PBE gives MnFe2Co2 (space group Fmmm) a cell length a of 2.792 Å, a b-axis lattice constant of 4.002 Å, a lattice constant c of 20.07 Å, a crystallographic density D_x of 8.426 g cm⁻³, a ⟨d_NN⟩ of 2.440 Å and a distance from manganese to the closest atom in its first coordination shell of 2.440 Å.
PBE predicts that NaAgClBr (space group R3m) (+3% biaxial strain in the (0001) plane) has a strain along the (0001) plane normal of -3.389 %.
MACE-MPA-0 (machine-learned potential) gives B2 RuAl (space group Pm-3m) an incompressibility of 190 GPa. In the lab, it shows a bulk modulus of 208 GPa.
r²SCAN predicts that rock salt SnTe (space group Fm-3m, no. 225) (at 0.5 GPa) has a cell length a of 6.334 Å, a crystallographic density D_x of 6.437 g cm⁻³, a ⟨d_NN⟩ of 3.167 Å, a distance from tin to the closest atom in its first coordination shell of 3.167 Å, a maximum first-shell Sn–neighbour separation r_max of 3.167 Å and a ΔV/V of -1.091 %. As measured, SnTe (Fm-3m) at ambient pressure has a = 6.317 Å (X-ray diffraction) and a density of 6.445 g/cm³ (single crystal, 300 K).
PW91 predicts that MnSb (space group Cmcm, no. 63) has a mean density of states in a window of roughly ±0.4 eV centred on E_F of 0.670 states/eV per atom and a maximum site-projected spin moment of 3.338 Bohr magnetons. In experiments on MnSb (P63/mmc), the ordered moment is 3.3 μB (powder, for Mn, 293 K, form factor extrapolated to H = 0, neutron diffraction).
HSE06@PBE predicts that AlBAs2 (space group Pmm2, no. 25) has a calculated lowest direct bandgap of 1.303 eV.
PBE predicts that stishovite (SiO2) (space group P42/mnm, no. 136) (+2.4% uniaxial strain along [110]) has a mean transverse strain ε_trans of -0.182 %.
SevenNet-l3i5 (machine-learned potential) gives Mn3Co3GaGe (space group P4mm, no. 99) (remark: doubtful: it relaxed to a cell whose proportions differ from the given one's by over 8%) an atomic volume of 11.6 Å3/atom.
r²SCAN predicts that altaite (PbTe) has an atomic volume of 34.7 Å3/atom. When PbTe (Fm-3m) is measured, the volume is 33.36 Å³/atom (120 K, diffraction).
SCAN predicts that KLaZr2O6 (space group P4/mmm, no. 123) (remark: doubtful) has a m_h* (harmonic average over directions) of 1.630 m0.
LDA gives HfSi (space group Cmmm, no. 65) (on the lattice of TiSi) a ⟨d_NN⟩ of 2.600 Å and a ⟨d⟩ from the Hf site to its 12 NNs of 2.699 Å.
SevenNet-l3i5 (machine-learned potential) gives TlAlH4 (space group C2/c, no. 15) a Debye temperature (elastic) of 250.5 K.
HSE06@PBE predicts that a sheet of ZrMo2O8 has a calculated lowest direct bandgap of 5.193 eV.
PBEsol predicts that Ti8C5 (space group R-3m, no. 166) has a mean density of states in a window of roughly ±0.4 eV centred on E_F of 0.505 states/eV per atom.
r²SCAN gives TiTaVSi6 (space group P2) (-1% biaxial strain in the (100) plane) an atomic volume of 13.4 Å3/atom.
PBEsol gives Li2RhIn (space group F-43m) a crystallographic density D_x of 6.379 g cm⁻³, a ⟨d_NN⟩ of 2.695 Å, a cell length a of 6.224 Å and a ⟨d⟩ from the In site to its 8 NNs of 2.695 Å.
PBEsol predicts that a 2D slab of InGaSe3 (+2% uniaxial strain in its plane, at right angles to a shortest lattice vector) (remark: doubtful) has an electron affinity of 5.77 eV.
rev-vdW-DF2 gives Pb3Si5 (space group P3m1, no. 156) an atomic volume of 26.6 Å3/atom.
PBEsol predicts that LaYNb2O8 (space group P2) has a calculated lowest direct bandgap of 3.595 eV.
PBEsol predicts that Cs2ClBr (space group P4/mmm, no. 123) (-3% biaxial strain in the (001) plane) has a total (electronic + ionic) dielectric constant of 8.0.
PET-OMAD-S (machine-learned potential) predicts that In2AsP (space group P-4m2) (-1% uniaxial strain along [001]) has a frequency of the lowest Γ-point optical mode (negative values denote imaginary frequencies) of 57.79 cm^-1.
LDA predicts that anatase-type ZrO2 (space group I41/amd, no. 141) has a ⟨ε_∞⟩ of 4.475, a n_avg (long-wavelength limit, mean over directions) of 2.115 and a refractive index difference n_e − n_o of -0.048. Experimentally, ZrO2 (phase not stated) has a refractive index of 2.2 (at 633 nm) and a size of the birefringence of 0.07. Experimentally, ZrO2 (tetragonal, P42/nmc) has an electronic permittivity of 4.9 (orientation average).
PET-OMat-S (machine-learned potential) predicts that L12 Fe3Pt (space group Pm-3m, no. 221) has a G_VRH of 38.77 GPa, a polycrystalline Young's modulus (Hill) of 106.0 GPa, a C11 of 154.7 GPa, a C12 of 122.5 GPa, a C44 of 68.86 GPa and a polycrystalline Poisson's ratio ν (Hill average) of 0.367.
rev-vdW-DF2 predicts that GeBiSb3S7 (space group P3m1, no. 156) has an atomic volume of 23.9 Å3/atom.
PBEsol gives L10 VIr (+0.75% biaxial strain in the (001) plane) a cell length a of 2.741 Å, a lattice constant c of 3.619 Å, a crystallographic density D_x of 14.85 g cm⁻³, a ⟨d_NN⟩ of 2.652 Å, a distance from vanadium to the closest atom in its first coordination shell of 2.652 Å and a maximum first-shell V–neighbour separation r_max of 2.741 Å. Measurements on unstrained VIr (tetragonally distorted CsCl type, P4/mmm) find a = 2.74, c = 3.68 Å.
MACE-MPA-0 (machine-learned potential) gives RhCoAl2 (space group P4/mmm, no. 123) a G_VRH of 107.3 GPa, a polycrystalline Young's modulus (Hill) of 272.5 GPa, a C11 of 353.7 GPa, a C12 of 97.01 GPa, a C13 of 140.7 GPa and a C33 of 311.9 GPa.
GW (G0W0 from PBEsol) gives AlBNP (space group P3m1, no. 156) (-1% biaxial strain in the (0001) plane) a calculated band gap of 1.90 eV.
MACE-MPA-0 (machine-learned potential) predicts that Cd3HgZnS5 (space group Cm, no. 8) has a G_VRH of 17.11 GPa, a polycrystalline Young's modulus (Hill) of 46.32 GPa, a polycrystalline Poisson's ratio ν (Hill average) of 0.354, a longitudinal wave velocity of the polycrystalline aggregate of 3.869 km s⁻¹, a polycrystalline shear wave velocity of 1.841 km s⁻¹ and a Debye temperature (elastic) of 210.5 K.
PET-OMat-S (machine-learned potential) predicts that In2Sc5N7 (space group I-4m2, no. 119) has an incompressibility of 131 GPa.
LDA gives Mg2Bi (space group P6/mmm, no. 191) a mean density of states in a window of roughly ±0.2 eV centred on E_F of 0.484 states/eV per atom and a ⟨v_F⟩ of 9.603 10⁵ m/s.
PBE+D3(BJ) gives WMoS3Se (space group P3m1, no. 156) (+2% biaxial strain in the (0001) plane) an atomic volume of 18.5 Å3/atom.
HSE06@PBE predicts that BaCaF4 (space group R-3m, no. 166) has a calculated band gap of 8.63 eV.